DFT results

HSE06 hybrid DFT gives interstitial Cu (Cuᵢ) in yttrium copper sulfide (YCuS₂) in Pnma a (+/0) charge transition level above the VBM of 2.61 eV and a (+/0) charge transition level below the CBM of 0.06 eV.
r2SCAN meta-GGA predicts that a defect pair of a Li interstitial defect and substitutional Y on the Hf site (Liᵢ–Y_Hf) in monoclinic HfO₂ in P2₁/c has a metastable (0/−) charge transition level above the VBM of 4.76 eV.
r2SCAN with HSE06 band edges predicts that a Sn antisite on the Nb site (Sn_Nb) in foordite (SnNb₂O₆) (remark: further charges may be stable) has a no. of unpaired electrons for defect charge 0 of 1 and a no. of unpaired electrons for defect charge -1 of 0.00.
r2SCAN+U gives calcium titanium oxide (CaTi₂O₄) in Cmcm an atomic volume of 11 Å3/atom. In experiments on it, the volume is 10.87 Å³/atom (diffraction).
r2SCAN meta-GGA gives the (101̄1) surface plane of ScNi₅ intermetallic in P6/mmm (terminated by a half-occupied layer of Ni over Ni and ScNi₂) a shift of the outer Ni atoms toward the vacuum, relative to the slab midplane of -0.06 angstrom.
r2SCAN meta-GGA gives Magnéli phase V₅O₉ in P1̄ a saturation magnetic polarisation J_s of 0.58 T and a spin polarisation at the Fermi level of 100 %.
r2SCAN meta-GGA predicts that IrO2 in Pa-3 has a ΔH_f of -0.9 eV/atom. When IrO2 (P42/mnm) is measured, the formation enthalpy is -243 kJ/mol (298 K, Barin thermochemical tables).
HSE06 hybrid DFT predicts that a S antisite on the Sb site (S_Sb) in Sb₂S₃ in C2/m (site multiplicity 4, Wyckoff letter i, coordinates 0.13, 0, 0.49) has a (+/−) charge transition level above the VBM of 0.68 eV and a (+/−) charge transition level below the CBM of 0.93 eV.